## HfZr2S3Se3 (space group No. 146)
rev-vdW-DF2 results
atomic volume: 24 Å³/atom

## Ru3Ir (space group No. 156), -2.4% biaxial strain parallel to (0001)
r²SCAN results
atomic volume: 13 Å³/atom

## TaSe2 (space group No. 42), +2% biaxial strain parallel to (010)
HSE06+D3(BJ) results
atomic volume: 21 Å³/atom
experiment: unstrained TaSe2 (P63/mmc): volume 21.67 Å³/atom (diffraction)

## RbMg4Sb3 (space group No. 123), uniaxial strain ∥ [001]: +0.5%
PBE0 results
atomic volume: 31 Å³/atom

## TiNi3SiGe (space group No. 187), 6 GPa
PET-MAD-S 1.6 (machine-learned potential) results
atomic volume: 12 Å³/atom

## C18H14O2Se2 (space group No. 2), 2 GPa
r2SCAN+D3(BJ) results
atomic volume: 9 Å³/atom

## SiCl4 (space group I-43m)
HSE06+D3 results
remark: doubtful: two programs disagree under rev-vdW-DF2
atomic volume: 37 Å³/atom

## Mg4SiGeO8 (space group No. 216), +1.5% biaxial strain parallel to (001)
rigid-ion Morse (force field) results
atomic volume: 10 Å³/atom

## As2S2Se (space group No. 160), +1% biaxial strain parallel to (0001)
SevenNet-0+D3(BJ) (machine-learned potential) results
atomic volume: 21 Å³/atom

## Na6H4ClF (space group No. 12)
r²SCAN results
atomic volume: 15 Å³/atom

## Pb2Zn2SSe3 (space group No. 156)
HSE06 results
atomic volume: 29 Å³/atom

## Sr3C (space group Cmme), at 1.5 GPa
HSE06 results
atomic volume: 34 Å³/atom

## FeCo7 (space group No. 187)
MEAM (force field) results
atomic volume: 11 Å³/atom

## SnPbSeTe (space group No. 129), -0.75% biaxial strain parallel to (001)
rev-vdW-DF2 results
atomic volume: 30 Å³/atom

## Ge3Sn2S3Se7 (space group P3m1)
r2SCAN+rVV10 results
atomic volume: 23 Å³/atom

## In3AlN2As2 (space group No. 156)
LDA results
atomic volume: 19 Å³/atom

## BaCuO2 (space group No. 65), uniaxial strain ∥ [010]: -0.8%
HSE12s results
atomic volume: 15 Å³/atom

## Y4IrSe3 (space group No. 65)
PBEsol results
atomic volume: 23 Å³/atom

## Sr2Si3 (space group No. 63), +2.4% biaxial strain parallel to (001)
r²SCAN results
atomic volume: 25 Å³/atom

## Zr4Te5S (space group No. 12)
r²SCAN results
atomic volume: 27 Å³/atom

## SmScSi (space group No. 139)
SevenNet-l3i5 (machine-learned potential) results
atomic volume: 24 Å³/atom
experiment: volume 23.48 Å³/atom (diffraction)

## PuRh3 (space group Pm-3m)
PBEsol results
atomic volume: 15 Å³/atom
experiment: volume 16.11 Å³/atom (diffraction)

## C12H12N2Te2 (space group No. 2), 6 GPa
rVV10 results
atomic volume: 9 Å³/atom
experiment: C12H12N2Te2 (P-1) at ambient pressure: volume 11.63 Å³/atom (93 K, diffraction)

## EuAuP (space group I-4m2)
PET-OMat-S (machine-learned potential) results
atomic volume: 23 Å³/atom
experiment: EuAuP (P63/mmc): volume 22.17 Å³/atom (diffraction)